InGaP2 (space group P3m1) was studied in PET-MAD-S 1.6 (machine-learned potential), where its V/N equals 23.0 Å³/atom. Within GFN1-xTB (tight binding), WMoS2Se2 (space group P3m1) is found to have a V/N of 18.1 Å³/atom. Bi2CTe (space group Cm) was studied in DFT (PBE), where its V/N equals 25.7 Å³/atom. Experiment gives MgKBO3 (P213) a volume of 13.30 Å³/atom (295 K, diffraction). Within r2SCAN+rVV10, MgKBO3 (space group No. 194) is found to have a V/N of 10.8 Å³/atom. Experiment gives VN (Fm-3m) a volume of 8.77 Å³/atom (diffraction). WC-type VN (space group P-6m2) was studied in DFT (PBE), where its V/N equals 8.6 Å³/atom. Experimentally, CdSe (P63mc) at ambient pressure has a volume of 28.05 Å³/atom (diffraction). Within PBEsol+D3(BJ), zinc-blende CdSe (space group F-43m) (at 6 GPa) is found to have a V/N of 25.0 Å³/atom. Measurements on WSe2 (P63/mmc) find a volume of 20.15 Å³/atom (diffraction). 2H-WSe2 was studied in DFT (LDA), where its V/N equals 19.5 Å³/atom. Within optB88-vdW, SnSSe (space group No. 186) is found to have a V/N of 24.0 Å³/atom. In experiments on La2O3 (Ia-3), the volume is 18.62 Å³/atom (diffraction). C-type La2O3 was studied in DFT (PBE), where its V/N equals 18.6 Å³/atom. ordered Ga0.75Al0.25As (space group No. 156) was studied in PBEsol+D3, where its V/N equals 22.6 Å³/atom. Experiment gives HfSiO4 (I41/amd) at ambient pressure a volume of 10.73 Å³/atom (diffraction). Within PET-OMat-S (machine-learned potential), HfSiO4 (space group No. 5) (pressurized to 4 GPa) is found to have a V/N of 14.2 Å³/atom. Within PET-OMat-S (machine-learned potential), Ga2InN3 (space group No. 119) (+2% strain applied along the [001] axis) is found to have a V/N of 13.2 Å³/atom. Within rigid-ion Morse (force field), TiSiO4 (space group No. 5) ((001) biaxial strain, ε = +2%) is found to have a V/N of 20.5 Å³/atom. AsNbO4 (space group No. 52) was studied in MACE-MPA-0 (machine-learned potential), where its V/N equals 14.3 Å³/atom. When CoBa2Se2O6Cl2 (Pnnm) is measured, the volume is 17.72 Å³/atom (293 K, diffraction). CoBa2Se2O6Cl2 (space group No. 58) was studied in DFT (PBEsol), where its V/N equals 17.4 Å³/atom. When ZrO2 (P21/c) is measured, the volume is 11.88 Å³/atom (diffraction). Within SCAN, anatase-type ZrO2 is found to have a V/N of 14.3 Å³/atom.